First-principles data

As measured, InN (Fm-3m) has a bulk modulus of 170 GPa. GFN1-xTB (tight binding) gives rock salt InN (space group Fm-3m, #225) a bulk modulus of 124 GPa.
PET-MAD-S 1.6+D3(BJ) (machine-learned potential) predicts that PbCaF4 (space group P4/nmm, #129) (remark: without LO-TO splitting) has a highest zone-center phonon of 457 cm-1.
PET-OMAD-S (machine-learned potential) gives Cd4Hg2SSe5 (space group P3m1) (+1.6% biaxial strain in the (11-20) plane, other dimensions held) an energy relative to the unstrained cell of 4.942 meV/atom and a mean in-plane stress, positive in tension of 1.726 GPa.
DFT-PBEsol gives TaLaBa2O6 (space group C2/m, #12) ((001) biaxial strain, ε = +1%) a longest distance from O to its first shell of neighbours of 2.008 Å and a strain normal to the (001) plane of -1.028 %.
Measurements on Ge2SSe (alloy, Pnma) at ambient pressure find a band gap of 1.38 eV (polarised absorption and photoreflectance). DFT-HSE06 predicts that Ge2SSe (space group Pmn21, #31) (at a pressure of 1.5 GPa) has a calculated band gap of 1.4 eV.
DFT-PBE gives Zr2TiHfO8 (space group P-42m, #111) (+3% strain along the [001] axis, no transverse cell relaxation) a mean distance to the nearest neighbour of 2.016 Å and a shortest distance from O to its first shell of neighbours of 1.878 Å.
Measurements on InBr (Cmcm) find a volume of 32.67 Å³/atom (diffraction). DFT (LDA) gives InBr (space group Cmcm, #63) a volume of 28 Å³/atom.
rev-vdW-DF2 gives L12 Zn3Ti (space group Pm-3m, #221) a density of states within about 0.2 eV of the Fermi level of 0.809 states/eV per atom, a mean Fermi velocity of 3.470 10⁵ m/s, a shear modulus (Hill average) of 44.81 GPa, a Young's modulus (Hill average) of 117.5 GPa, an elastic constant C11 of 130.5 GPa and an elastic constant C12 of 90.87 GPa.